[HSE03] Mg2CaN2 (P-3m1), point defect As_N, 1 of 18 replaced: calculated width of the largest electronic gap close to EF = 2.536 eV, calculated ε(lowest unoccupied) − ε(highest occupied) = 2.536 eV; vs expt.: undoped Mg2CaN2 (trigonal P-3m1): band gap 3.2 eV (powder, 300 K, diffuse reflectance)